{"formula": "In₂GaAlAs₄", "sg": "Cm, No. 8", "xc": "PET-OMAD-S (machine-learned potential)", "shear modulus (Hill average) [GPa]": 29.01, "Young's modulus (Hill average) [GPa]": 74.74, "Poisson's ratio (Hill average)": 0.288, "Vickers hardness (empirical estimate) [GPa]": 4.381, "longitudinal speed of sound in a polycrystal [km/s]": 4.363, "transverse speed of sound in a polycrystal [km/s]": 2.381}
{"formula": "Bi₂InSb₃Te₉", "sg": "Cm, No. 8", "xc": "PET-OMAD-S+D3(BJ) (machine-learned potential)", "shear modulus (Hill average) [GPa]": 19.05, "Young's modulus (Hill average) [GPa]": 50.27, "Poisson's ratio (Hill average)": 0.319}
{"formula": "Ti2NbAl3", "sg": "P-3m1", "case": "(10-10) surface, 3.9 Å film", "xc": "PET-MAD-S 1.6 (machine-learned potential)", "surface energy [J/m²]": 2.04}
{"formula": "ZrMo₃Se₃Te₅", "sg": "Pm, No. 6", "case": "2D sheet, 1 monolayer", "xc": "vdW-DF-C09", "density of states within about 0.2 eV of the Fermi level [states/eV per atom]": 0.523}
{"formula": "LaPtSb", "sg": "F-43m", "case": "Sn substituting for Sb, 1 in 8", "xc": "PET-OMAD-S (machine-learned potential)", "substitution energy [eV]": 0.45}
{"formula": "pyrite-type platinum dibismuthide", "xc": "DFT (PBE)", "lattice constant a [Å]": 6.840, "experimental value": "a = 6.702 Å (pyrite)"}
{"formula": "CaB6", "sg": "Pm-3m", "xc": "hybrid DFT (HSE06)", "remark": "doubtful", "calculated widest gap near the Fermi level [eV]": 0.353, "calculated gap between filled and empty levels [eV]": 0.353, "experimental value": "band gap 1.15 eV (cubic hexaboride, single crystal, ARPES combined with RIXS and x-ray absorption)"}
{"formula": "PbSn (11-20)", "sg": "R-3m, No. 166", "case": "5.1 Å thick film", "xc": "DFT (PBE)", "density of states within about 0.2 eV of the Fermi level [states/eV per atom]": 0.768}
{"formula": "Bi₃SbSe₆", "case": "2D sheet", "xc": "DFT (PBE)", "remark": "doubtful: it includes the strain energy of another functional's geometry", "formation energy [eV per atom]": -0.34}
{"formula": "Mn₂InB₂", "sg": "Cmmm, No. 65", "xc": "DFT-LDA", "calculated band gap [eV]": 0.00}
{"formula": "ZnSiSb₂ (11-20)", "sg": "R3m, No. 160", "case": "4.3 Å thick film", "xc": "DFT (PBEsol)", "surface energy [J/m²]": 0.44}
{"formula": "δ-titanium(II) hydride", "sg": "Fm-3m, No. 225", "xc": "DFT (r2SCAN)", "formation energy [eV per atom]": -0.55, "experimental value": "formation enthalpy -144 kJ/mol (cubic, 298 K)"}
{"formula": "Ir₃Ni₂ (100)", "sg": "C2/m, No. 12", "case": "3.8 Å thick film", "xc": "SevenNet-l3i5 (machine-learned potential)", "surface energy [J/m²]": 1.71}
{"formula": "GeSi13", "sg": "R3m", "case": "Sb substituting for Si (site 7 of 13), 7.69% Sb", "xc": "DFT (PBE)", "lattice constant a [Å]": 3.901, "lattice constant c [Å]": 68.82, "mean distance from the doped site to its 4 nearest neighbours [Å]": 2.639, "change in volume per atom [%]": 4.603}
{"formula": "Ga5AlN4As2", "sg": "P3m1", "case": "O substituting for N (site 2 of 4), 1 in 12", "xc": "MACE-MPA-0+D3(BJ) (machine-learned potential)", "substitution energy [eV]": -1.63}
{"formula": "NbSnO₄", "sg": "P-4m2, No. 115", "xc": "DFT (PBEsol)", "lattice constant a [Å]": 3.533, "lattice constant c [Å]": 5.148, "density [g/cm³]": 7.121, "mean distance to the nearest neighbour [Å]": 2.104, "mean distance from Sn to its 4 nearest neighbours [Å]": 2.139}